## Zr₂TiAg (P4/mmm)
HSE06 results
remark: without LO-TO splitting
ω_max(Γ): 250 cm^-1

## Mg₃Au₂Ag (P4/mmm)
SevenNet-l3i5 (machine-learned potential) results
remark: without LO-TO splitting
ω_max(Γ): 235 cm^-1

## TiRh₃ (Pm3̄m), +3% strain along [111], no Poisson relaxation
HSE03 results
remark: without LO-TO splitting
ω_max(Γ): 235 cm^-1

## SiO₂ (I4̄2d)
r2SCAN results
remark: without LO-TO splitting
ω_max(Γ): 1130 cm^-1
lab value: SiO2 (rutile (stishovite), P42/mnm): highest zone-centre phonon = 967 cm⁻¹ (Raman scattering)

## corundum-type Ga₂O₃, -1.2% equibiaxial strain in (101̄0)
PBEsol results
remark: without LO-TO splitting
ω_max(Γ): 689 cm^-1
lab value: Ga2O3 (corundum, R-3c): highest zone-centre phonon = 686.7 cm⁻¹ (film, Raman scattering)

## AgCu₈ (I4/mmm), +1.6% equibiaxial strain in (001)
r2SCAN results
remark: without LO-TO splitting
ω_max(Γ): 249 cm^-1

## δ-GaSe (P63mc), +2% uniaxial strain along [11-20], other dimensions held
rVV10 results
remark: without LO-TO splitting
ω_max(Γ): 283 cm^-1
lab value: unstrained GaSe (ε, P-6m2): highest zone-centre phonon = 308 cm⁻¹ (298 K, A1' mode, Raman)

## ordered K₀.₅Na₀.₅TlCl₂ (P2/m)
PBEsol results
remark: without LO-TO splitting
ω_max(Γ): 169 cm^-1

## ordered Hg₀.₅Cd₀.₅Se₀.₇₅Te₀.₂₅ (P4̄m2)
PET-OMat-S (machine-learned potential) results
remark: without LO-TO splitting
ω_max(Γ): 166 cm^-1

## Cd₂AlPN₄ (Pmn2₁)
PET-OMat-S (machine-learned potential) results
remark: without LO-TO splitting
ω_max(Γ): 918 cm^-1

## ordered Ba₀.₅Sr₀.₅CaLa₂O₅ (I422)
r²SCAN+D3(BJ)-ATM results
remark: without LO-TO splitting
ω_max(Γ): 621 cm^-1

## RuNi₂Cu (P6̄m2)
HSE03 results
remark: without LO-TO splitting
ω_max(Γ): 270 cm^-1